{"compound": "FeCoNiPt", "space_group": "P4/mmm", "method": "DFT-PBEsol", "V/N [Å³ per atom]": 12.0}
{"compound": "tetragonal LaIrIn₅", "space_group": "P4/mmm, No. 123", "system": "+0.8% biaxial strain in the (001) plane", "method": "DFT-PBE", "density of states within about 0.2 eV of the Fermi energy [states/eV per atom]": 0.331, "energy difference ΔE with respect to the unstrained lattice [meV atom⁻¹]": 1.228, "half-trace of the in-plane stress tensor (compression negative) [GPa]": 0.982}
{"compound": "tetragonal Ca₅OSe₄", "space_group": "I4/mmm, No. 139", "method": "DFT-PBEsol", "formation energy per atom [eV per atom]": -2.10}
{"compound": "Sb₂SSeI₂", "system": "freestanding sheet, -3% biaxial strain in its plane", "method": "PBE+D3", "conduction band minimum below the vacuum level [eV]": 4.29}
{"compound": "tetragonal ordered CsCl₀.₅Br₀.₅", "space_group": "P4mm, No. 99", "system": "-1.5% biaxial strain in the (001) plane", "method": "DFT-PBE", "remark": "doubtful", "m_h* (harmonic average over directions) [m_e]": 1.801}
{"compound": "orthorhombic ordered Mg₀.₅Zn₀.₅PC", "space_group": "Pmm2, No. 25", "method": "PET-OMAD-S (machine-learned potential)", "formation energy per atom [eV per atom]": 0.23}
{"compound": "LaThW2B8", "space_group": "Amm2", "system": "+1.5% biaxial strain in the (001) plane, other dimensions held", "method": "DFT-r2SCAN", "density of states within about 0.4 eV of the Fermi energy [states/eV per atom]": 0.249, "energy difference ΔE with respect to the unstrained lattice [meV atom⁻¹]": 8.437, "half-trace of the in-plane stress tensor (compression negative) [GPa]": 7.450}
{"compound": "MgSc2S4", "space_group": "Fd-3m", "system": "started as I-42d", "experiment": "volume = 21.43 Å³/atom (diffraction)", "method": "DFT-r2SCAN", "V/N [Å³ per atom]": 21.7}
{"compound": "SnSiO4", "space_group": "I41md", "system": "+1% uniaxial strain along [001], other dimensions held", "method": "DFT-PBE", "calculated smallest direct gap [eV]": 1.936}
{"compound": "rhombohedral ordered Hg₀.₅Mg₀.₅O", "space_group": "R3m, No. 160", "method": "DFT-PBEsol", "ρ [g/cm3]": 7.421, "mean distance to the closest neighbouring atom [Å]": 2.028, "a-axis lattice constant [Å]": 3.371, "c-axis lattice parameter [Å]": 17.52, "avg. NN distance at the Mg site (4 neighbors) [Å]": 2.001}
{"compound": "CrNbS4", "space_group": "Cmmm", "method": "DFT-PBEsol", "a-axis lattice constant [Å]": 8.024, "b [Å]": 8.150, "c-axis lattice parameter [Å]": 3.356, "ρ [g/cm3]": 4.133, "mean distance to the closest neighbouring atom [Å]": 2.326, "smallest first-neighbour distance of chromium [Å]": 2.284}
{"compound": "rhombohedral molybdenum disulphide", "experiment": "MoS2 (2H, P63/mmc): hole mass = 0.8 m_e (in the basal plane, 20 K, ARPES)", "method": "DFT-PBEsol", "m_h* (harmonic average over directions) [m_e]": 0.650}
{"compound": "tetragonal Li₂SnPbI₆", "space_group": "P4/mmm, No. 123", "method": "DFT-PBE", "CBM effective mass [m_e]": 0.10}
{"compound": "hexagonal ordered W₀.₄Mo₀.₆N", "space_group": "P-6m2, No. 187", "system": "+2.4% uniaxial strain along [0001]", "method": "DFT-PBE", "V/N [Å³ per atom]": 10.4}
{"compound": "rhombohedral ordered Si₀.₅Ge₀.₄Sn₀.₁", "space_group": "R3m, No. 160", "system": "at 2 GPa", "method": "MACE-MPA-0 (machine-learned potential)", "V/N [Å³ per atom]": 22.3}
{"compound": "rhombohedral ordered KTa₀.₅Nb₀.₅O₃", "space_group": "R3m, No. 160", "system": "+1.5% biaxial strain in the (0001) plane", "method": "PBE0@PBE", "calculated smallest direct gap [eV]": 4.902}
{"compound": "Mg3ZnO4", "space_group": "Pmmm", "system": "-1% uniaxial strain along [100]", "method": "DFT-PBEsol", "lowest optical phonon frequency at Γ (imaginary shown as negative) [cm-1]": 152.6, "average high-frequency dielectric constant": 3.616}
{"compound": "rhombohedral Mo₂PS₂", "space_group": "R-3m, No. 166", "method": "PBE+D3(BJ)", "density of states within about 0.2 eV of the Fermi energy [states/eV per atom]": 0.651}
{"compound": "cubic TaWC₂", "space_group": "Fd-3m, No. 227", "method": "PW91", "remark": "doubtful", "density of states within about 0.4 eV of the Fermi energy [states/eV per atom]": 0.405}
{"compound": "trigonal ordered W₀.₇₅Mo₀.₂₅S₀.₅Se₁.₅", "space_group": "P3m1, No. 156", "system": "+2.4% uniaxial strain along [11-20]", "method": "PET-OMat-S+D3(BJ) (machine-learned potential)", "energy difference ΔE with respect to the unstrained lattice [meV atom⁻¹]": 5.922, "uniaxial stress (tension positive) [GPa]": 4.013}
{"compound": "FeB-type titanium monosilicide", "space_group": "Pnma, No. 62", "system": "at 5 GPa", "method": "DFT (LDA)", "density of states within about 0.2 eV of the Fermi energy [states/eV per atom]": 0.280}
{"compound": "Zr10AlIn6Sn", "space_group": "P-31m", "method": "vdW-DF-cx", "V/N [Å³ per atom]": 21.8}
{"compound": "triclinic La₄LuSc₃O₁₂", "space_group": "P-1, No. 2", "system": "+1% uniaxial strain along [001]", "method": "DFT-PBEsol", "energy difference ΔE with respect to the unstrained lattice [meV atom⁻¹]": 0.651, "uniaxial stress (tension positive) [GPa]": 1.795}
{"compound": "tetragonal CuTaCo₂", "space_group": "P4/mmm, No. 123", "method": "EAM (force field)", "remark": "doubtful: it relaxed to a cell whose proportions differ from the given one's by over 8%", "stiffness matrix element C11 [GPa]": 133.6, "stiffness matrix element C12 [GPa]": 140.4, "stiffness matrix element C13 [GPa]": 134.0, "stiffness matrix element C33 [GPa]": 140.3, "stiffness matrix element C44 [GPa]": 89.38}